Computed values

NiZrWN4 (space group P2/c) | DFT (r2SCAN) | calculated direct band gap: 0.45 eV
Sn2WO4 (space group R-3), no spin | r²SCAN+rVV10 | calculated direct band gap: 1.23 eV
Cs2CoFe2O6 (space group Cm) | hybrid DFT (HSE06) | calculated direct band gap: 2.85 eV | ρ: 4.11 g/cm3 | energy above the lowest-energy combination of other phases: 26 meV atom⁻¹
keutschite (AgCu$_2$AsS$_4$) | hybrid DFT (HSE06) | calculated direct band gap: 1.20 eV
Gd$_2$Zn$_2$O$_5$ (space group Pm, No. 6) | DFT (r2SCAN) | calculated direct band gap: 1.47 eV
pyrite-type PtP$_2$ | hybrid DFT (HSE06) | calculated direct band gap: 2.15 eV | calculated band gap in the presence of spin-orbit coupling: 1.73 eV
NbMoO$_3$BrF$_4$ (space group P-1, No. 2) | hybrid DFT (HSE06) | calculated direct band gap: 2.91 eV
CuGa2Si2N5 (space group C2) | DFT (r2SCAN) | calculated direct band gap: 1.90 eV
Sc$_2$CF$_2$ (space group P-3m1, No. 164) | hybrid DFT (HSE06) | calculated direct band gap: 2.38 eV
BaS$_3$ (space group P-42$_1$m, No. 113) | HSEsol | calculated direct band gap: 2.37 eV | calculated band gap in the presence of spin-orbit coupling: 2.34 eV | ρ: 4.06 g/cm3 | energy above the lowest-energy combination of other phases: -32 meV atom⁻¹ [measured: density = 3.94 g/cm³; BaS3 (P-421m): optical gap = 2.6 eV (give or take 0.1, at room temperature, from a Tauc plot of transmittance, on a polycrystalline film), band gap = 2.51 eV (nanostructure, diffuse reflectance)]
ordered Sc$_{0.75}$Ga$_{0.25}$N (space group P-43m, No. 215) | DFT (r2SCAN) | calculated direct band gap: 2.42 eV
Ca2CoFe2N3 (space group C2/c) | DFT (r2SCAN) | calculated direct band gap: 0.44 eV